## MoZnO₄ in C2/c, no. 15
HISS results
computed smallest direct gap: 4.935 eV
lab value: MoZnO4 (P2/c): optical gap 3.17 eV (at an unstated temperature, by optical absorption, on a powder of microcrystals)

## SrTe₂ in Pnma, no. 62, neutral point defect V_Sr, 24-atom cell
r2SCAN results
mean outward shift of the defect site's first shell of neighbours: 0.023 Å
largest shift of a host atom: 0.226 Å

## PtRh₂Ru(100) in I4/mmm, no. 139, 5.7 Å film
HISS+SOC results
density of states within about 0.2 eV of the Fermi level: 0.801 states/eV per atom

## ordered CdS₀.₆Se₀.₄ in Cm, no. 8, point defect P_S (site 1 of 2), 1 in 9
r2SCAN+rVV10 results
computed widest gap near the Fermi level: 1.034 eV
computed gap between filled and empty levels: 0.000 eV

## PdTiTe₄ in P3̄m1, no. 164, point defect Pt_Pd, 1 in 4
HSE06 results
remark: doubtful: it includes the strain energy of another functional's geometry
substitution energy: -0.4 eV

## Li2Ba2SbBi in P-6m2, (11-20) surface, 4.9 Å film
HSE06 results
mean distance to the nearest neighbour: 2.919 Å
distance between the film's outermost nuclei: 2.698 Å
shortest distance between two atoms: 2.646 Å

## ScGeBiTe₄ in R3m, no. 160
r2SCAN+rVV10 results
hole mass (harmonic mean over directions): 0.200 m_e

## Au₂Pd₃Pt in P4/mmm, no. 123
HSE06 results
remark: doubtful: it includes the strain energy of another functional's geometry
formation energy: -0.1 eV per atom

## Mo2S3Te in P-3m1, Se substituting for Te, 1 in 6
LDA results
remark: doubtful: it includes the strain energy of another functional's geometry
substitution energy: -1.0 eV

## NbLi₃O₄(100) in I4/mmm, no. 139, 4.1 Å film
HISS+SOC results
electron affinity: 1.6 eV

## wolframite-type FeVO4 in P2/c, (001) surface, 7.1 Å film
PBEsol+U results
remark: not the ground state; doubtful: it includes the strain energy of another functional's geometry
surface energy: 1.3 J/m²

## Al₃Cu₂Sr in Cmcm, no. 63, neutral point defect Cu_Al (8-fold site), 24-atom cell
r2SCAN+D3(BJ)-ATM+SOC results
density of states within about 0.4 eV of the Fermi level: 0.305 states/eV per atom